Simulation summary

intermetallic ThMg₄Rh₂ in No. 136 was studied in DFT (r2SCAN), where its magnetic moment equals 0.00 μB per atom.
Within r2SCAN+rVV10, AgSn2Se3 in C2/m is found to have a magnetic moment of 0.00 μB per atom.
Within DFT (r2SCAN), Sr₅NbN₅ (strontium niobium nitride) in No. 57 is found to have a shear modulus of 37 GPa and a Young's modulus of 96 GPa.
Within r2SCAN+rVV10, tin sesquioxide in No. 14 (temperature: 300, grain: 20) is found to have a lattice thermal conductivity in its best direction at 300 K by the Boltzmann equation in r2SCAN of 13.70 W/(m K), a mean lattice thermal conductivity with one isotope of each element at 300 K by the Boltzmann equation in r2SCAN of 9.25 W/(m K), a share of the heat-carrying phonons' scattering that is by four-phonon collisions at 300 K by the Boltzmann equation in r2SCAN of 3.0 %, a free path beyond which half of the heat is carried at 300 K by the Boltzmann equation in r2SCAN of 100.9 nm, a lattice thermal conductivity along a at 300 K by the Boltzmann equation in r2SCAN of 3.51 W/(m K) and a lattice thermal conductivity along b at 300 K by the Boltzmann equation in r2SCAN of 10.32 W/(m K).
As measured, Be3N2 (Ia-3) has a band gap of 3.8 eV (film, ellipsometry). Within hybrid DFT (HSE06), α-beryllium nitride is found to have a calculated band gap of 4.57 eV.
Within DFT (r2SCAN), intermetallic Ni₃Zn in No. 221 is found to have a density of 9.10 g/cm³, an energy above competing phases of 22 meV/atom, a cohesive energy of 3.96 eV/atom and a states at Fermi level of 0.62 per eV per atom.
intermetallic Li₉BaZn₃ in No. 12 was studied in DFT (r2SCAN), where its density equals 2.47 g/cm³, its energy above competing phases equals 28 meV/atom, its cohesive energy equals 1.66 eV/atom and its states at Fermi level equals 0.48 per eV per atom.
intermetallic La₂RhAu in No. 11 was studied in DFT (r2SCAN), where its density equals 9.23 g/cm³, its energy above competing phases equals 4 meV/atom, its cohesive energy equals 5.03 eV/atom and its states at Fermi level equals 0.70 per eV per atom.
AgHg₂AlS₄ (silver mercury aluminum sulfide) in No. 121 was studied in DFT (r2SCAN), where its depth of absorption at 30.4 nm by TDDFT equals 25.4 nm, its depth of absorption at 58.4 nm by TDDFT equals 16.0 nm, its reflectance at 30.4 nm by TDDFT equals 0.34 % and its reflectance at 58.4 nm by TDDFT equals 4.8 %.
Mg₈ZnN₆ (magnesium zinc nitride) in No. 193 was studied in DFT (r2SCAN), where its volume equals 12.4 Å³ per atom.
Within r2SCAN+rVV10, BiScSe₂ (bismuth scandium selenide) in No. 166 is found to have a formation energy of -1.23 eV per atom.
ordered CdTe₀.₈₇₅S₀.₁₂₅ in No. 111 was studied in an independent-particle absorption spectrum (r2SCAN, shifted to HSE06's gap), where its calculated height of the onset of absorption above the band gap equals 0.03 eV.